## CaCuGa₂Ge (calcium copper gallium germanide) (I4mm)
r2SCAN+rVV10 results
density of electronic states g(E) within roughly 0.2 eV on either side of the Fermi level: 0.201 states/eV per atom

## Sr3Sc2Cu2O5Te2 (I4/mmm)
PBEsol results
remark: without LO-TO splitting
highest optical phonon frequency at Γ: 743 cm-1

## LaYO₂ (lanthanum yttrium oxide) (R3̄m)
r2SCAN results
formation enthalpy: -3.14 eV atom⁻¹

## ZrSb₂ (zirconium antimonide) (I4/mcm)
HSE06 results
formation enthalpy: -0.66 eV atom⁻¹

## Mg₂CuN₂ (magnesium copper nitride) (C2/m)
HSE06 results
V/N: 12.7 A^3/atom

## TaNb₂N (tantalum niobium nitride) (Cmmm)
PBEsol results
density of electronic states g(E) within roughly 0.2 eV on either side of the Fermi level: 0.637 states/eV per atom
mean Fermi speed: 3.880 10⁵ m/s

## Au3Cu (I4/mmm)
TM results
V/N: 15.8 A^3/atom
experiment: Au3Cu (Pm-3m): volume = 15.76 Å³/atom (diffraction)

## Zr₂N (zirconium nitride) (I4₁/amd)
LDA results
remark: doubtful: it includes the strain energy of another functional's geometry
formation enthalpy: -1.55 eV atom⁻¹

## TiNbSe4 (P2/m), +1% biaxial strain in the (001) plane
GFN1-xTB (tight binding) results
remark: doubtful: it relaxed to a cell whose proportions differ from the given one's by over 8%
lowest Γ-point phonon frequency excluding acoustic modes (imaginary reported as negative): 57.54 cm-1

## Zr₂VAl₃ intermetallic (R3̄m)
r2SCAN results
formation enthalpy: -0.48 eV atom⁻¹

## CsYCdI₆ (cesium yttrium cadmium iodide) (P312)
r2SCAN results
V/N: 50.9 A^3/atom

## C₅Si₄Ti (I4̄m2)
GFN1-xTB (tight binding) results
remark: without LO-TO splitting
highest optical phonon frequency at Γ: 770 cm-1

## SrAgCuGe₂ (strontium silver copper germanide) (I4̄m2)
optB88-vdW results
density of electronic states g(E) within roughly 0.2 eV on either side of the Fermi level: 0.326 states/eV per atom

## ZrSe (Cmcm)
HSE12 results
computed electronic band gap: 0.00 eV

## Cd4ZnSe5 (R-3m)
PBEsol results
formation enthalpy: -0.44 eV atom⁻¹

## K3ZnF6 (P-1), +1.5% biaxial strain in the (001) plane
r2SCAN results
V/N: 16.4 A^3/atom